First-principles data

We ran PBEsol on InAl2Sb3 in Imm2 (+2.25% shear strain between [010] and [100]) and found that its directionally averaged hole effective mass (harmonic mean) is 0.120 m_0, its strain energy E_s is 0.870 meV/atom and its shear stress τ is 0.400 GPa.

When tetragonal Cs2TaSBr5 in I4mm is calculated with PBEsol (remark: doubtful), the directionally averaged hole effective mass (harmonic mean) is 1.408 m_0.

When monoclinic Pb3Sn3Se2Te4 in C2/m is calculated with r2SCAN (remark: doubtful: the gap is so narrow that the bands may be inverted), the directionally averaged hole effective mass (harmonic mean) is 0.064 m_0.

When orthorhombic KCO2H in Cmcm (+1% biaxial strain in the (100) plane) is calculated with PBEsol, the directionally averaged hole effective mass (harmonic mean) is 2.216 m_0, the median of the optical transition energies is 11.83 eV, the strain energy E_s is 0.088 meV/atom and the average in-plane stress (tensile positive) is 0.325 GPa.

When rhombohedral CBrN in R3m is calculated with r²SCAN+D3(BJ), the directionally averaged hole effective mass (harmonic mean) is 1.658 m_0.

When hexagonal WSe2 (tungsten diselenide) in P-6m2 (at 4 GPa) is calculated with r2SCAN, the directionally averaged hole effective mass (harmonic mean) is 1.026 m_0. Measurements on WSe2 (monolayer, P63/mmc) find a hole mass of 0.45 m_e (monolayer, temperature dependence of Shubnikov-de Haas oscillation amplitude).

We ran r2SCAN on hexagonal RbTe in P-62m (at 0.5 GPa) and found that its directionally averaged hole effective mass (harmonic mean) is 1.324 m_0.

When baddeleyite-type scandium oxyfluoride (-1% biaxial strain in the (001) plane) is calculated with PBEsol (remark: doubtful), the directionally averaged hole effective mass (harmonic mean) is 1.885 m_0.

When Zn5SeTe4 in I-4 is calculated with optPBE-vdW, the directionally averaged hole effective mass (harmonic mean) is 0.175 m_0 and the median of the optical transition energies is 4.179 eV.

We ran LAK on orthorhombic Th4N2Sb2SO in C222 and found that its directionally averaged hole effective mass (harmonic mean) is 0.319 m_0.

When LuInS3 in Cmc21 is calculated with r2SCAN, the directionally averaged hole effective mass (harmonic mean) is 0.595 m_0.

We ran PBEsol on Pb2TiSnO6 in P4/mmm and found that its directionally averaged hole effective mass (harmonic mean) is 0.469 m_0.

When triclinic C4H4O2 in P-1 (at 2 GPa) is calculated with rVV10 (remark: doubtful), the directionally averaged hole effective mass (harmonic mean) is 2.298 m_0.

We ran r2SCAN on monoclinic La2Si2O7 (lanthanum disilicate) in C2/m (remark: doubtful) and found that its directionally averaged hole effective mass (harmonic mean) is 2.310 m_0.

When triclinic ordered PbSn2ZnSe0.5S3.5 in P1 is calculated with r2SCAN, the directionally averaged hole effective mass (harmonic mean) is 0.644 m_0.

We ran r2SCAN on Hg2Zn3Se3Te2 in Cm (remark: doubtful) and found that its directionally averaged hole effective mass (harmonic mean) is 0.124 m_0.

We ran r2SCAN on rhombohedral NiLi2Mn2O6 in R3 (remark: doubtful) and found that its directionally averaged hole effective mass (harmonic mean) is 4.338 m_0.

We ran PBEsol on cubic CsAsCl6 in F-43m (remark: doubtful) and found that its directionally averaged hole effective mass (harmonic mean) is 2.343 m_0.

When monoclinic C10H4F3NO2S in P21/c (at 6 GPa) is calculated with optB88-vdW (remark: doubtful), the directionally averaged hole effective mass (harmonic mean) is 4.310 m_0.

When orthorhombic C2Br3N in Cmc21 (at 3 GPa) is calculated with LDA, the directionally averaged hole effective mass (harmonic mean) is 0.965 m_0.

When Li4MnVAs3O12 in P1 is calculated with PBEsol+U (remark: doubtful), the directionally averaged hole effective mass (harmonic mean) is 6.171 m_0.

We ran LMBJ on PbSbAsO6 in P312 and found that its directionally averaged hole effective mass (harmonic mean) is 0.710 m_0.

When Sr3Ga2O6 in R-3c is calculated with PBEsol (remark: doubtful), the directionally averaged hole effective mass (harmonic mean) is 3.468 m_0.

We ran PBEsol+D3(BJ) on rhombohedral CdBi2S4 in R-3m (+0.75% uniaxial strain along [1-100]) and found that its directionally averaged hole effective mass (harmonic mean) is 0.341 m_0, its strain energy E_s is 0.313 meV/atom and its uniaxial normal stress (compression negative) is 0.600 GPa.